First-principles data

[HISS] YInGe₂O₇ (C2, No. 5), -2% biaxial strain parallel to (001): computed minimum direct band gap = 5.952 eV
[WC] Ta₂NbRu₆Pt₃ (C2/m, No. 12), external pressure of 4 GPa: near-Fermi-level density of states (DOS, window half-width ≈ 0.4 eV) = 0.729 states/eV per atom
[HSE06 hybrid DFT] Gd₃Te₂Se (P-3m1, No. 164) (remark: not the ground state): computed band gap = 0.00 eV
[DFT (PBEsol)] A15 V3Sb (Pm-3n): mean atomic volume = 14.4 Å^3/atom; vs experiment: volume 14.71 Å³/atom (diffraction)
[PBEsol+D3(BJ)] zinc-blende BeS (F-43m, No. 216), external pressure of 4.5 GPa: computed band gap = 3.79 eV; vs experiment: BeS (F-43m) at ambient pressure: band gap 5.5 eV
[DFT (PBEsol)] CaP₃ (C2/m, No. 12) (remark: without LO-TO splitting): highest optical phonon frequency at Γ = 453 cm⁻¹
[DFT-LDA] Ag₂CuAl₃ (Cmmm, No. 65): near-Fermi-level density of states (DOS, window half-width ≈ 0.2 eV) = 0.381 states/eV per atom
[DFT-LDA] Cu₂HgZrSe₂Te₂ (Fmm2, No. 42): computed band gap = 0.25 eV